Calculations on orthorhombic CuC4N3 (Ima2, #46) with r²SCAN+D3(BJ) (remark: doubtful: it relaxed to a cell whose proportions differ from the given one's by over 8%) yield a cell volume per atom of 14 Å^3/atom. Calculations on orthorhombic Cu2SiSe3 (Cmc21, #36) with DFT-HSE06 yield a cell volume per atom of 21 Å^3/atom. With PBEsol+D3, we obtain for tetragonal NaLiSeO4 (I-4, #82) a cell volume per atom of 15 Å^3/atom. With MS-B86bl, we obtain for tetragonal TiPd2Sb (P4/mmm, #123) a cell volume per atom of 17 Å^3/atom. With vdW-DF3-opt2, we obtain for monoclinic Ir2Ag5 (C2/m, #12) a cell volume per atom of 16 Å^3/atom. With optB88-vdW, we obtain for rhombohedral In3Al4P4As3 (R3m, #160) a cell volume per atom of 24 Å^3/atom. With DFT-PBEsol, we obtain for InAl2NAs2 (Imm2) a cell volume per atom of 20 Å^3/atom. With AM05, we obtain for tetragonal MgBaSi (P4/nmm, #129) a cell volume per atom of 29 Å^3/atom. As measured, MgBaSi (P4/nmm) has a volume of 27.88 Å³/atom (diffraction). Calculations on Ti4NiAu (P4/mmm) with PET-OMat-S (machine-learned potential) yield a cell volume per atom of 16 Å^3/atom. With DFT-r2SCAN, we obtain for Mg2IrAl3 (P63/mmc) a cell volume per atom of 17 Å^3/atom. With optPBE-vdW, we obtain for tetragonal Sc3Ru2Si (P4/mmm, #123) a cell volume per atom of 17 Å^3/atom. With DFT-HSE06, we obtain for monoclinic Sc2Pt2Zn (C2/m, #12) a cell volume per atom of 18 Å^3/atom. Calculations on tetragonal HfAu2In (P4/mmm, #123) with r²SCAN-L yield a cell volume per atom of 20 Å^3/atom. In the lab, HfAu2In (Fm-3m) shows a volume of 17.28 Å³/atom (diffraction). Calculations on trigonal In2Al2P3As (P3m1, #156) with PET-OMat-S (machine-learned potential) yield a cell volume per atom of 24 Å^3/atom. With r²SCAN+rVV10, we obtain for orthorhombic RuCuO3 (Pmmm, #47) a cell volume per atom of 11 Å^3/atom. Calculations on orthorhombic In2AlBN4 (Amm2, #38) with DFT-PBEsol yield a cell volume per atom of 11 Å^3/atom. Calculations on orthorhombic B4P2AsSb (Amm2, #38) with DFT-r2SCAN yield a cell volume per atom of 14 Å^3/atom. With DFT-PBEsol, we obtain for tetragonal Rb2K2Na4SeS3 (I4mm, #107) a cell volume per atom of 27 Å^3/atom. With DFT-r2SCAN, we obtain for Ta2Pt (I4/mcm) a cell volume per atom of 18 Å^3/atom. Calculations on rock-salt TaC (Fm-3m, #225) (uniaxially strained by +1.5% along [110]) with DFT-PBEsol yield a cell volume per atom of 11 Å^3/atom. When unstrained TaC (Fm-3m) is measured, the volume is 11.04 Å³/atom (diffraction). With DFT-PBEsol, we obtain for sphalerite-type CdTe (P = 2 GPa) a cell volume per atom of 33 Å^3/atom. When CdTe (F-43m) at ambient pressure is measured, the volume is 34.01 Å³/atom (diffraction). Calculations on cubic ordered Zr0.5Hf0.5Zn2 (F-43m, #216) with HSE12s yield a cell volume per atom of 17 Å^3/atom. Calculations on trigonal Sn5PbTe6 (P-31m, #162) with LAK yield a cell volume per atom of 36 Å^3/atom. Calculations on α-CO (P213, #198) (P = 0.5 GPa) with PET-OMat-S+D3(BJ) (machine-learned potential) yield a cell volume per atom of 19 Å^3/atom.